{"formula": "tin titanium bromide SnTiBr6", "sg": "C2/m", "xc": "r2SCAN+D3(BJ)", "shear modulus (Hill average) [GPa]": 11.10, "Young's modulus (Hill average) [GPa]": 28.09, "Poisson's ratio (Hill average)": 0.265}
{"formula": "Ti2CoCu intermetallic", "sg": "I4/mmm", "xc": "r2SCAN", "remark": "doubtful", "shear modulus (Hill average) [GPa]": 60.22, "Young's modulus (Hill average) [GPa]": 157.4, "elastic constant C11 [GPa]": 189.0, "elastic constant C12 [GPa]": 100.7, "elastic constant C13 [GPa]": 119.6, "elastic constant C33 [GPa]": 167.1}
{"formula": "niobium manganese oxide Nb3MnO6", "sg": "P6_322", "xc": "MACE-MPA-0 (machine-learned potential)", "shear modulus (Hill average) [GPa]": 51.65, "Young's modulus (Hill average) [GPa]": 136.3, "elastic constant C11 [GPa]": 370.1, "elastic constant C12 [GPa]": 153.9, "elastic constant C13 [GPa]": 9.38, "elastic constant C33 [GPa]": 179.6}
{"formula": "Ta2Co9Ni intermetallic", "sg": "P4/mmm", "xc": "EAM (force field)", "shear modulus (Hill average) [GPa]": 75.96, "Young's modulus (Hill average) [GPa]": 202.4, "elastic constant C11 [GPa]": 265.4, "elastic constant C12 [GPa]": 174.9, "elastic constant C13 [GPa]": 169.6, "elastic constant C33 [GPa]": 251.6}
{"formula": "Pt8Cu intermetallic", "sg": "I4/mmm", "xc": "GFN1-xTB (tight binding)", "shear modulus (Hill average) [GPa]": 15.19, "Young's modulus (Hill average) [GPa]": 44.29, "elastic constant C11 [GPa]": 196.8, "elastic constant C12 [GPa]": 169.0, "elastic constant C13 [GPa]": 163.0, "elastic constant C33 [GPa]": 199.2}
{"formula": "pyrite-type cobalt phosphosulfide", "xc": "PBEsol", "shear modulus (Hill average) [GPa]": 138.9, "Young's modulus (Hill average) [GPa]": 330.5, "elastic constant C11 [GPa]": 421.2, "elastic constant C12 [GPa]": 55.87, "elastic constant C44 [GPa]": 115.5}
{"formula": "Ti4Co2LiIn4 intermetallic", "sg": "P2/m", "xc": "SevenNet-l3i5 (machine-learned potential)", "shear modulus (Hill average) [GPa]": 26.52, "Young's modulus (Hill average) [GPa]": 71.79, "Poisson's ratio (Hill average)": 0.353, "longitudinal speed of sound in a polycrystal [km/s]": 4.240, "transverse speed of sound in a polycrystal [km/s]": 2.019, "elastic Debye temperature [K]": 258.0}
{"formula": "lanthanum zinc germanide LaZnGe2", "sg": "P2_1/m", "xc": "SevenNet-0 (machine-learned potential)", "shear modulus (Hill average) [GPa]": 13.78, "Young's modulus (Hill average) [GPa]": 38.82, "Poisson's ratio (Hill average)": 0.408, "longitudinal speed of sound in a polycrystal [km/s]": 3.644, "transverse speed of sound in a polycrystal [km/s]": 1.436, "elastic Debye temperature [K]": 173.7}
{"formula": "rhombohedral lanthanum aluminate", "sg": "R-3c", "measured": "C11 337 GPa (Brillouin scattering and ultrasound), C12 151 GPa (Brillouin scattering and ultrasound), C13 93 GPa (Brillouin scattering and ultrasound), C33 411 GPa (Brillouin scattering and ultrasound)", "xc": "r2SCAN", "remark": "doubtful: the cell is unstable against strain in DFT", "shear modulus (Hill average) [GPa]": 85.56, "Young's modulus (Hill average) [GPa]": 225.0, "elastic constant C11 [GPa]": 332.9, "elastic constant C12 [GPa]": 171.6, "elastic constant C13 [GPa]": 95.60, "elastic constant C33 [GPa]": 430.3}
{"formula": "Mo2RhCo5", "sg": "Amm2", "xc": "PET-OMat-S (machine-learned potential)", "shear modulus (Hill average) [GPa]": 118.7, "Young's modulus (Hill average) [GPa]": 304.2, "Poisson's ratio (Hill average)": 0.281, "longitudinal speed of sound in a polycrystal [km/s]": 6.189, "transverse speed of sound in a polycrystal [km/s]": 3.413, "elastic Debye temperature [K]": 494.5}
{"formula": "Sr2W2N5", "sg": "C2/m", "xc": "PET-OMAD-S (machine-learned potential)", "shear modulus (Hill average) [GPa]": 52.88, "Young's modulus (Hill average) [GPa]": 137.5, "Poisson's ratio (Hill average)": 0.300, "longitudinal speed of sound in a polycrystal [km/s]": 5.035, "transverse speed of sound in a polycrystal [km/s]": 2.692, "elastic Debye temperature [K]": 359.1}
{"formula": "NiCd3 intermetallic", "sg": "Pm-3m", "xc": "PET-OMat-S (machine-learned potential)", "shear modulus (Hill average) [GPa]": 15.53, "Young's modulus (Hill average) [GPa]": 44.07, "elastic constant C11 [GPa]": 95.25, "elastic constant C12 [GPa]": 88.68, "elastic constant C44 [GPa]": 37.47, "Poisson's ratio (Hill average)": 0.419}
{"formula": "ZrFeCoIn intermetallic", "sg": "F-43m", "xc": "PET-OMat-S (machine-learned potential)", "shear modulus (Hill average) [GPa]": 83.93, "Young's modulus (Hill average) [GPa]": 210.4, "elastic constant C11 [GPa]": 246.8, "elastic constant C12 [GPa]": 90.27, "elastic constant C44 [GPa]": 87.95, "Poisson's ratio (Hill average)": 0.254}
{"formula": "Pd8Li intermetallic", "sg": "I4/mmm", "xc": "GFN1-xTB (tight binding)", "shear modulus (Hill average) [GPa]": 25.44, "Young's modulus (Hill average) [GPa]": 71.53, "elastic constant C11 [GPa]": 166.9, "elastic constant C12 [GPa]": 96.10, "elastic constant C13 [GPa]": 116.6, "elastic constant C33 [GPa]": 143.8}
{"formula": "Ba3As2Bi", "sg": "P-62m", "xc": "PBEsol", "shear modulus (Hill average) [GPa]": 14.45, "Young's modulus (Hill average) [GPa]": 37.91, "elastic constant C11 [GPa]": 52.82, "elastic constant C12 [GPa]": 29.99, "elastic constant C13 [GPa]": 21.51, "elastic constant C33 [GPa]": 51.58}
{"formula": "Nb8Co intermetallic", "sg": "I4/mmm", "xc": "MACE-MPA-0 (machine-learned potential)", "shear modulus (Hill average) [GPa]": 38.17, "Young's modulus (Hill average) [GPa]": 107.3, "elastic constant C11 [GPa]": 282.5, "elastic constant C12 [GPa]": 143.7, "elastic constant C13 [GPa]": 144.6, "elastic constant C33 [GPa]": 268.0}
{"formula": "Cd3HgSe2Te2", "sg": "P3m1", "xc": "r2SCAN", "shear modulus (Hill average) [GPa]": 13.85, "Young's modulus (Hill average) [GPa]": 37.70, "elastic constant C11 [GPa]": 64.92, "elastic constant C12 [GPa]": 38.20, "elastic constant C13 [GPa]": 31.43, "elastic constant C33 [GPa]": 73.63}
{"formula": "Sn3VS6Se2", "sg": "C2", "xc": "SevenNet-l3i5 (machine-learned potential)", "shear modulus (Hill average) [GPa]": 16.67, "Young's modulus (Hill average) [GPa]": 42.90, "Poisson's ratio (Hill average)": 0.286, "longitudinal speed of sound in a polycrystal [km/s]": 3.595, "transverse speed of sound in a polycrystal [km/s]": 1.967, "elastic Debye temperature [K]": 225.4}
{"formula": "zirconium iridium arsenide ZrIrAs", "sg": "P-43m", "xc": "PET-OMat-S (machine-learned potential)", "shear modulus (Hill average) [GPa]": 50.23, "Young's modulus (Hill average) [GPa]": 134.0, "highest zone-centre vibration of the computed cell [cm⁻¹]": 276.4, "energy relative to the F-43m order [meV/atom]": 322.0, "Poisson's ratio (Hill average)": 0.334, "longitudinal speed of sound in a polycrystal [km/s]": 4.545}
{"formula": "barium strontium zirconium oxide BaSrZr2O6", "sg": "Pmm2", "xc": "PBEsol", "shear modulus (Hill average) [GPa]": 82.57, "Young's modulus (Hill average) [GPa]": 210.4, "Poisson's ratio (Hill average)": 0.274, "longitudinal speed of sound in a polycrystal [km/s]": 6.762, "transverse speed of sound in a polycrystal [km/s]": 3.771}
{"formula": "Rb2AsSnH", "sg": "P21/m", "xc": "PBEsol", "shear modulus (Hill average) [GPa]": 8.40, "Young's modulus (Hill average) [GPa]": 21.95, "Poisson's ratio (Hill average)": 0.306, "longitudinal speed of sound in a polycrystal [km/s]": 2.764, "transverse speed of sound in a polycrystal [km/s]": 1.461}
{"formula": "Lu2SbO2", "sg": "I4/mmm", "xc": "SevenNet-0 (machine-learned potential)", "shear modulus (Hill average) [GPa]": 22.04, "Young's modulus (Hill average) [GPa]": 59.46, "elastic constant C11 [GPa]": 125.8, "elastic constant C12 [GPa]": 97.54, "elastic constant C13 [GPa]": 30.57, "elastic constant C33 [GPa]": 75.83}
{"formula": "cesium rubidium lithium antimonide CsRbLiSb", "sg": "P2_1/m", "xc": "AM05", "shear modulus (Hill average) [GPa]": 6.43, "Young's modulus (Hill average) [GPa]": 16.56, "Poisson's ratio (Hill average)": 0.288, "longitudinal speed of sound in a polycrystal [km/s]": 2.484, "transverse speed of sound in a polycrystal [km/s]": 1.355}
{"formula": "Ti2VAu intermetallic", "sg": "P4/mmm", "xc": "PET-OMat-S (machine-learned potential)", "shear modulus (Hill average) [GPa]": 38.45, "Young's modulus (Hill average) [GPa]": 105.3, "energy relative to the P42/mmc structure [meV/atom]": -15.96, "Poisson's ratio (Hill average)": 0.369, "longitudinal speed of sound in a polycrystal [km/s]": 4.569, "transverse speed of sound in a polycrystal [km/s]": 2.079}
{"formula": "potassium aluminum gallium sulfide K2AlGaS4", "sg": "C2", "xc": "PBEsol", "shear modulus (Hill average) [GPa]": 6.65, "Young's modulus (Hill average) [GPa]": 17.62, "Poisson's ratio (Hill average)": 0.325, "longitudinal speed of sound in a polycrystal [km/s]": 3.493, "transverse speed of sound in a polycrystal [km/s]": 1.778}
{"formula": "Rb2TeO2F4", "sg": "I4/m", "xc": "SevenNet-0 (machine-learned potential)", "shear modulus (Hill average) [GPa]": 6.05, "Young's modulus (Hill average) [GPa]": 15.29, "elastic constant C11 [GPa]": 15.66, "elastic constant C12 [GPa]": 5.90, "elastic constant C13 [GPa]": 7.86, "elastic constant C33 [GPa]": 26.66}
{"formula": "hafnium platinum germanide HfPtGe", "sg": "P6_3mc", "xc": "PET-MAD-S 1.6 (machine-learned potential)", "shear modulus (Hill average) [GPa]": 53.51, "Young's modulus (Hill average) [GPa]": 143.8, "energy relative to the Pnma structure [meV/atom]": -27.14, "Poisson's ratio (Hill average)": 0.344, "longitudinal speed of sound in a polycrystal [km/s]": 4.008, "transverse speed of sound in a polycrystal [km/s]": 1.956}
{"formula": "yttrium vanadium iridium antimonide YVIr2Sb2", "sg": "Pmn2_1", "xc": "PET-MAD-S 1.6 (machine-learned potential)", "shear modulus (Hill average) [GPa]": 46.89, "Young's modulus (Hill average) [GPa]": 125.0, "Poisson's ratio (Hill average)": 0.333, "longitudinal speed of sound in a polycrystal [km/s]": 4.303, "transverse speed of sound in a polycrystal [km/s]": 2.152, "elastic Debye temperature [K]": 260.6}
{"formula": "Ba2Cu2ZnO2S2", "sg": "I4/mmm", "xc": "MACE-MPA-0 (machine-learned potential)", "shear modulus (Hill average) [GPa]": 33.86, "Young's modulus (Hill average) [GPa]": 87.41, "elastic constant C11 [GPa]": 119.6, "elastic constant C12 [GPa]": 66.49, "elastic constant C13 [GPa]": 40.06, "elastic constant C33 [GPa]": 102.6}
{"formula": "silver gallium sulfide (AgGaS2)", "sg": "P-4m2", "measured": "AgGaS2 (I-42d): shear modulus 19 GPa, Young's modulus 52 GPa", "xc": "vdW-DF-cx", "shear modulus (Hill average) [GPa]": 17.12, "Young's modulus (Hill average) [GPa]": 47.46, "elastic constant C11 [GPa]": 104.0, "elastic constant C12 [GPa]": 37.70, "elastic constant C13 [GPa]": 60.57}
{"formula": "CoPd3 intermetallic", "sg": "P4/nmm", "xc": "PET-OMat-S (machine-learned potential)", "shear modulus (Hill average) [GPa]": 55.02, "Young's modulus (Hill average) [GPa]": 148.7, "elastic constant C11 [GPa]": 269.6, "elastic constant C12 [GPa]": 89.08, "elastic constant C13 [GPa]": 144.0, "elastic constant C33 [GPa]": 205.4}
{"formula": "Cr4ZrSe8", "sg": "P-3m1", "xc": "SevenNet-l3i5 (machine-learned potential)", "shear modulus (Hill average) [GPa]": 28.41, "Young's modulus (Hill average) [GPa]": 72.04, "elastic constant C11 [GPa]": 96.08, "elastic constant C12 [GPa]": 39.53, "elastic constant C13 [GPa]": 30.69, "elastic constant C33 [GPa]": 76.55}